Computed values

Calculations on cubic NaCuSe [F-43m] with r²SCAN yield a mean atomic volume of 18.4 Å^3/atom. Experimentally, NaCuSe (P4/nmm) has a volume of 19.11 Å³/atom (diffraction).
Calculations on MnCoSn [P63/mmc] with r²SCAN yield a mean atomic volume of 15.0 Å^3/atom.
With r²SCAN, we obtain for cubic ReOs4Al3 [Im-3m] a mean atomic volume of 13.8 Å^3/atom.
Calculations on tetragonal Li2LaCu4 [I4/mmm] with r²SCAN yield a mean atomic volume of 16.0 Å^3/atom.
Calculations on tetragonal Sr2CuTaO6 [I4/m] with r²SCAN yield a mean atomic volume of 12.2 Å^3/atom.
With r2SCAN+rVV10, we obtain for trigonal CoTeI [P3m1] a mean atomic volume of 26.0 Å^3/atom.
Calculations on monoclinic MnVO4 [P2/c] with r2SCAN+U yield a mean atomic volume of 9.8 Å^3/atom.
With PBE, we obtain for hexagonal YMgAl [P-62m] a mean atomic volume of 23.8 Å^3/atom.
Calculations on pyrite-type zinc diselenide [Pa-3] with r2SCANh yield a mean atomic volume of 20.8 Å^3/atom.
Calculations on monoclinic FeMoBr6 [Cc] with r2SCAN+rVV10 yield a mean atomic volume of 27.7 Å^3/atom.
Calculations on tetragonal V2OsB2 [P4/mbm] with r²SCAN yield a mean atomic volume of 10.0 Å^3/atom.
Calculations on Mo2PdB3 [Cmcm] with r²SCAN yield a mean atomic volume of 10.3 Å^3/atom.
With r²SCAN, we obtain for hexagonal Os (osmium) [P6/mmm] (spin-unpolarized) a mean atomic volume of 15.5 Å^3/atom. As measured, Os (P63/mmc) has a volume of 13.99 Å³/atom (diffraction).
Calculations on monoclinic CsTaCl6 (caesium hexachlorotantalate) [C2/c] with HSEsol yield a mean atomic volume of 29.6 Å^3/atom.
With r2SCAN+rVV10, we obtain for rhombohedral K4BeSb2 [R-3m] a mean atomic volume of 39.7 Å^3/atom.
Calculations on trigonal MgRu2O6 [P312] with r²SCAN yield a mean atomic volume of 10.1 Å^3/atom.
Calculations on orthorhombic TiVMn [Imma] with PBEsol yield a mean atomic volume of 13.2 Å^3/atom.
Calculations on Rb3Zr2Cl9 [R-3c] with r2SCAN+rVV10 yield a mean atomic volume of 27.6 Å^3/atom.
Calculations on trigonal HgTa2O6 [P-31m] with r²SCAN yield a mean atomic volume of 13.1 Å^3/atom.
With r²SCAN, we obtain for tetragonal Na4Mn2P2O [I4mm] a mean atomic volume of 17.6 Å^3/atom.
With HSE06, we obtain for rhombohedral MnPd2F6 [R3] a mean atomic volume of 15.1 Å^3/atom.
Calculations on orthorhombic TiTaCo [Fddd] with PBE yield a mean atomic volume of 15.2 Å^3/atom.
Calculations on D019 VCo3 with r²SCAN yield a mean atomic volume of 10.9 Å^3/atom. Experimentally, VCo3 (P6/mmm) has a volume of 11.21 Å³/atom (diffraction).
Calculations on cubic Au4InBi [F-43m] with r²SCAN yield a mean atomic volume of 20.9 Å^3/atom.
Calculations on Ca5Ru [I4/m] with r2SCAN+rVV10 yield a mean atomic volume of 35.6 Å^3/atom.
Calculations on orthorhombic K2CuAs [Cmcm] with PBE yield a mean atomic volume of 28.8 Å^3/atom.
With r²SCAN, we obtain for cubic VIrSi [F-43m] a mean atomic volume of 15.5 Å^3/atom.
Calculations on Zr2Ta3Si4 [P21/c] with r²SCAN yield a mean atomic volume of 16.5 Å^3/atom.
With r2SCAN+rVV10, we obtain for monoclinic B3O4F [Pc] a mean atomic volume of 11.6 Å^3/atom.
Calculations on tetragonal Zr9Os8Cl2 [P-4m2] with PBE yield a mean atomic volume of 19.3 Å^3/atom.
Calculations on tetragonal NaMgSb [P4/nmm] with rev-vdW-DF2 yield a mean atomic volume of 27.3 Å^3/atom. When it is measured, the volume is 27.57 Å³/atom (diffraction).
Calculations on orthorhombic TlAg2AsS4 [I222] with r2SCAN+rVV10 yield a mean atomic volume of 23.0 Å^3/atom.